{"compound": "Mg3CdO2S2", "space_group": "No. 5", "method": "PBEsol", "Voigt–Reuss–Hill shear modulus [GPa]": 23.92, "isotropic Young's modulus in the Voigt–Reuss–Hill (VRH) scheme [GPa]": 65.33, "ν_VRH": 0.366, "polycrystalline longitudinal elastic wave velocity v_l [km/s]": 5.761, "shear sound speed (polycrystalline) [km/s]": 2.649}
{"compound": "AgAl3As2Te2", "space_group": "No. 115", "method": "PBEsol", "Voigt–Reuss–Hill shear modulus [GPa]": 24.15, "isotropic Young's modulus in the Voigt–Reuss–Hill (VRH) scheme [GPa]": 63.89, "elastic constant C11 [GPa]": 100.9, "elastic constant C12 [GPa]": 29.68, "elastic constant C13 [GPa]": 48.61}
{"compound": "Ca2ScS3", "space_group": "No. 164", "method": "PET-OMat-S (machine-learned potential)", "Voigt–Reuss–Hill shear modulus [GPa]": 46.64, "isotropic Young's modulus in the Voigt–Reuss–Hill (VRH) scheme [GPa]": 114.3, "elastic constant C11 [GPa]": 126.0, "elastic constant C12 [GPa]": 34.49, "elastic constant C13 [GPa]": 44.46, "elastic constant C33 [GPa]": 124.2}
{"compound": "rock-salt PbTe", "space_group": "Fm-3m", "measured": "shear modulus = 22.6 GPa, Young's modulus = 54.1 GPa (rock salt, ultrasonic sound velocity), C11 = 107.95 GPa (single crystal, 303.2 K), C12 = 7.65 GPa (303.2 K, measured by Houston et al.), C44 = 13 GPa (altaite, 298 K), Poisson's ratio = 0.28 (300 K, ultrasonic pulse-echo)", "method": "PBEsol", "Voigt–Reuss–Hill shear modulus [GPa]": 27.13, "isotropic Young's modulus in the Voigt–Reuss–Hill (VRH) scheme [GPa]": 67.77, "elastic constant C11 [GPa]": 125.7, "elastic constant C12 [GPa]": 4.74, "elastic constant C44 [GPa]": 14.79, "ν_VRH": 0.249}
{"compound": "Ta2W2Mo", "space_group": "I4mm", "method": "MACE-MPA-0 (machine-learned potential)", "Voigt–Reuss–Hill shear modulus [GPa]": 109.6, "isotropic Young's modulus in the Voigt–Reuss–Hill (VRH) scheme [GPa]": 294.1, "elastic constant C11 [GPa]": 504.3, "elastic constant C12 [GPa]": 203.7, "elastic constant C13 [GPa]": 213.2, "elastic constant C33 [GPa]": 516.8}
{"compound": "AlGaSeS", "space_group": "No. 6", "method": "PET-OMat-S+D3(BJ) (machine-learned potential)", "Voigt–Reuss–Hill shear modulus [GPa]": 17.97, "isotropic Young's modulus in the Voigt–Reuss–Hill (VRH) scheme [GPa]": 45.33, "highest Gamma-point phonon wavenumber of the calculated cell [1/cm]": 420.0, "mixing energy relative to Ga2SeS and Al2SeS in the P2/m structure [meV per atom]": -19.88, "ν_VRH": 0.261}
{"compound": "In4NP2As", "space_group": "No. 25", "method": "PBEsol", "Voigt–Reuss–Hill shear modulus [GPa]": 30.86, "isotropic Young's modulus in the Voigt–Reuss–Hill (VRH) scheme [GPa]": 81.27, "ν_VRH": 0.317, "Vickers hardness predicted by an empirical model [GPa]": 4.660, "polycrystalline longitudinal elastic wave velocity v_l [km/s]": 4.586, "shear sound speed (polycrystalline) [km/s]": 2.375}
{"compound": "TaRu2Co", "space_group": "No. 123", "method": "PET-OMat-S (machine-learned potential)", "Voigt–Reuss–Hill shear modulus [GPa]": 108.8, "isotropic Young's modulus in the Voigt–Reuss–Hill (VRH) scheme [GPa]": 284.1, "elastic constant C11 [GPa]": 336.3, "elastic constant C12 [GPa]": 179.9, "elastic constant C13 [GPa]": 209.9, "elastic constant C33 [GPa]": 325.7}
{"compound": "LiSc2NbO6", "space_group": "No. 146", "method": "MACE-MPA-0 (machine-learned potential)", "Voigt–Reuss–Hill shear modulus [GPa]": 58.20, "isotropic Young's modulus in the Voigt–Reuss–Hill (VRH) scheme [GPa]": 144.2, "elastic constant C11 [GPa]": 211.2, "elastic constant C12 [GPa]": 83.64, "elastic constant C13 [GPa]": 34.50, "elastic constant C33 [GPa]": 136.7}
{"compound": "NbTa2W3", "space_group": "No. 164", "method": "PET-OMat-S (machine-learned potential)", "Voigt–Reuss–Hill shear modulus [GPa]": 67.80, "isotropic Young's modulus in the Voigt–Reuss–Hill (VRH) scheme [GPa]": 185.6, "elastic constant C11 [GPa]": 321.8, "elastic constant C12 [GPa]": 189.4, "elastic constant C13 [GPa]": 192.4, "elastic constant C33 [GPa]": 323.4}
{"compound": "Na2Ag2Cl3Br", "space_group": "No. 123", "method": "PET-MAD-S 1.6 (machine-learned potential)", "Voigt–Reuss–Hill shear modulus [GPa]": 12.75, "isotropic Young's modulus in the Voigt–Reuss–Hill (VRH) scheme [GPa]": 34.34, "highest Gamma-point phonon wavenumber of the calculated cell [1/cm]": 207.2, "mixing energy relative to Na4Cl3Br and Ag4Cl3Br in the Pm-3m structure [meV per atom]": -3.832, "ν_VRH": 0.346, "polycrystalline longitudinal elastic wave velocity v_l [km/s]": 3.640}
{"compound": "HfSn3S7Se", "space_group": "No. 160", "method": "PBEsol", "Voigt–Reuss–Hill shear modulus [GPa]": 24.62, "isotropic Young's modulus in the Voigt–Reuss–Hill (VRH) scheme [GPa]": 61.10, "elastic constant C11 [GPa]": 74.51, "elastic constant C12 [GPa]": 21.79, "elastic constant C13 [GPa]": 19.73}